Computed values

PBE+D3(BJ) gives a 2D sheet of WSTe (P6_3mc) (layer count 2) (remark: doubtful) an electron affinity of 3.0 eV.

PBEsol predicts that the (100) facet of HfNiGeSi (Pmn2_1) (film thickness 7.8 Å) has a work function of 4.2 eV.

PBE0@PBE predicts that the (0001) facet of phenacite-type germanium nitride (film thickness 6.2 Å) has a calculated band gap of 3.1 eV.

PBEsol predicts that CoPtNi (I4mm) has an elastic constant C12 of 122.4 GPa, an elastic constant C13 of 192.6 GPa, an elastic constant C33 of 308.3 GPa, an elastic constant C44 of 146.8 GPa, a largest spin moment on one atom of 1.796 μB and a Poisson's ratio (Hill average) of 0.298.

PBE predicts that Lu-site Y in NaCl-type lutetium monoselenide (substituted fraction x = 1/16) has a lattice constant a of 5.641 Å, a mean distance from the doped site to its 6 nearest neighbours of 2.860 Å and a change in volume per atom of 0.491 %.

r2SCAN predicts that the (10-10) facet of hexagonal zinc selenide (film thickness 3.5 Å) has a mean distance to the nearest neighbour of 2.371 Å, a distance between the film's outermost nuclei of 1.629 Å and a shortest distance between two atoms of 2.371 Å.

HSE06@PBE predicts that a 2D sheet of 14H-cadmium iodide (P3m1) (layer count 3) has an electron affinity of 3.6 eV.

LDA predicts that Ba4SO3 (Pm-3m) (remark: doubtful: it includes the strain energy of another functional's geometry) has an energy of formation of -2.5 eV per atom.

PBE predicts that a 2D sheet of ordered Sb2Se1.5Te1.5 has a mean electron mass of 0.33 electron masses.

PW91 gives the (11-20) surface of WP (P-6m2) (4.8 Å film) a density of states within about 0.2 eV of the Fermi level of 0.278 states/eV per atom.

PBEsol gives the (001) facet of Hf2Ag (I4/mmm) (film thickness 11.8 Å) a surface energy of 3.0 J/m².

PBEsol gives cubic cesium tin iodide a calculated band gap of 0.1 eV.

PBE+D3(BJ) gives Sn4SSe7 (Pm) a mean spacing of the layers of 5.993 Å.

PBE predicts that the (110) facet of CsCl-type YCu (film thickness 9.8 Å) has a work function of 3.2 eV.

PBEsol predicts that the (110) facet of chromium tetraboride (Immm) (film thickness 4.9 Å) (remark: doubtful) has a mean distance to the nearest neighbour of 1.749 Å, a distance between the film's outermost nuclei of 3.117 Å and a shortest distance between two atoms of 1.644 Å.

r2SCAN gives As substituting for Si (next to 5 Ge and 5 W) in WGeSi (Cm) (1 in 12) a lattice constant a of 8.649 Å, a lattice constant b of 3.274 Å, a lattice constant c of 12.69 Å, a mean distance from the doped site to its 10 nearest neighbours of 2.703 Å and a change in volume per atom of 0.679 %.

PBE predicts that CsRbFCl (P4mm) has a lattice constant a of 4.465 Å, a lattice constant c of 7.148 Å, a density of 3.179 g/cm³, a mean distance to the nearest neighbour of 2.947 Å and a shortest distance between two atoms of 2.700 Å.

PBE predicts that the (110) facet of zinc-blende gallium phosphide (film thickness 11.7 Å) has an ionization potential of 5.3 eV. In the lab, the (110) surface of GaP (F-43m) shows an ionisation energy of 6.01 eV ((110) face).

PBEsol predicts that the (110) facet of PdNi3 (Pmmm) (film thickness 4.1 Å) has a mean distance to the nearest neighbour of 2.430 Å, a distance between the film's outermost nuclei of 2.255 Å and a shortest distance between two atoms of 2.392 Å.

PBE+D3 gives Sb2Se2Te (R-3m) a calculated smallest direct gap of 0.351 eV.

PBEsol gives the neutral H interstitial in InAl2Sb3 (I-4m2) (relative to the pure elements, supercell of 30 atoms) a defect formation energy of 1.4 eV.

SCAN predicts that a 2D sheet of ordered PbSnSe0.5S2.5 (remark: doubtful) has an ionization potential of 6.7 eV.

LDA gives a 2D sheet of 1T-titanium diselenide (P-3m1) (1 monolayer) a work function of 5.6 eV.

PET-OMat-S (machine-learned potential) predicts that CoCuGeSi (Pmc2_1) has an energy of formation of -0.1 eV per atom.